Calculated properties

## Bi$_{2}$CdS$_{4}$ (space group C2/m, No. 12)
rVV10 results
enthalpy of formation: -0.5 eV/atom

## CePt (space group Cmcm, No. 63)
r2SCAN+rVV10 results
a-axis lattice constant: 3.867 Å
unit cell dimension b: 11.111 Å
cell length c: 4.401 Å
measured: a = 3.884, b = 10.845, c = 4.516 Å (diffraction, on the paper's own axes)

## CdCsSe$_{3}$Y (space group Cmcm, No. 63)
revTPSS results
atomic volume: 32 Å^3/atom
measured: volume 30.91 Å³/atom (153 K, diffraction)

## hexagonal La$_{2}$O$_{3}$
B3LYP, Reuss's bound, as under hydrostatic pressure results
bulk modulus: 112 GPa
measured: bulk modulus 102 GPa (powder, high-pressure X-ray diffraction)

## PrPt (space group Pnma, No. 62)
PET-OMat (a learned potential that was trained on PBE), at its own relaxed structure and not DFT's results
atomic volume: 25 Å^3/atom

## yellow-phase CsSnI3 (space group Pnma), on the r2SCAN+rVV10 structure
PBEsol with ACBN0's U's results
calculated VBM–CBM gap: 2.7 eV

## C15 ZrZn2 (space group Fd-3m)
DFT-PBE results
magnetization M: 0.3 μ_B/atom
measured: saturation moment per atom 0.04 μB (magnetization measurement)

## gamma-CuI (space group F-43m)
r2SCAN+D3 results
a-axis lattice constant: 5.980 Å
measured: a = 6.05 Å (zincblende, 298 K)

## langasite-type Ca$_{3}$Ga$_{3}$O$_{14}$Si$_{2}$Ta
r2SCAN+D4 results
atomic volume: 12 Å^3/atom
measured: volume 12.34 Å³/atom (293 K, diffraction)

## CeN (space group Fm$\bar{3}$m, No. 225)
BLYP results
enthalpy of formation: -1.5 eV/atom
measured: formation enthalpy -78 kcal/mol (298 K)

## CuH (space group P63mc)
r2SCAN+D4 results
atomic volume: 8 Å^3/atom
measured: volume 8.36 Å³/atom (diffraction)

## Br$_{9}$Rb$_{3}$Sb$_{2}$ (space group P$\bar{3}$m1, No. 164)
DFT-r2SCAN results
calculated E$_{g}$ (direct): 2.08 eV
measured: optical gap 2.48 eV

## zinc-blende CdS (space group F-43m)
rVV10 results
C$_{33}$: 66.4 GPa
C$_{44}$: 22.8 GPa
C$_{66}$: 22.8 GPa

## C54 TiSi2 (space group Fddd)
PBE+D3 results
enthalpy of formation: -0.7 eV/atom
measured: formation enthalpy -42.9 kcal/mol (298 K)

## YCd4O(BO3)3 (space group Cm), on the r2SCAN structure
DD-r2SCANH with spin-orbit coupling results
calculated E$_{g}$ (direct): 5.27 eV

## neighborite (F$_{3}$MgNa)
rVV10 results
C$_{33}$: 121 GPa
C$_{44}$: 38.2 GPa
C$_{66}$: 43.8 GPa

## C14 Os$_{2}$Sc
PBE0 results
μ$_{spin}$(Os): 0.40 Bohr magnetons

## elpasolite Cl$_{6}$Cs$_{2}$FeNa
PBE+D3 results
remark: the highest of several
zone-center LO phonon frequency: 279 cm⁻¹

## U3Si (space group I4/mcm)
revPBE results
atomic volume: 19 Å^3/atom
measured: volume 19.77 Å³/atom (diffraction)

## Pb (space group Fm-3m)
rev-vdW-DF2 results
C$_{33}$: 51.1 GPa
C$_{44}$: 18.8 GPa
C$_{66}$: 18.8 GPa
measured: C44 14.4 GPa (fcc, single crystal, 298 K)

## KF (space group Fm-3m)
vdW-DF-cx results
long-wavelength transverse optical (TO) phonon frequency: 180 cm⁻¹
measured: zone-centre TO phonon 191 cm⁻¹ (300 K, absorption spectra)

## CdS$_{4}$Yb$_{2}$ (space group Fd$\bar{3}$m, No. 227)
B3LYP results
enthalpy of formation: -1.6 eV/atom

## 1T-Te$_{2}$Ti (space group P$\bar{3}$m1, No. 164)
r2SCAN+D4 results
calculated VBM–CBM gap: 0.0 eV
measured: band gap 0 eV (metallic, no gap)

## BaFe$_{2}$Se$_{3}$ (space group Pnma, No. 62)
DFT-r2SCAN results
atomic volume: 25 Å^3/atom
measured: volume 24.50 Å³/atom (5 K, diffraction)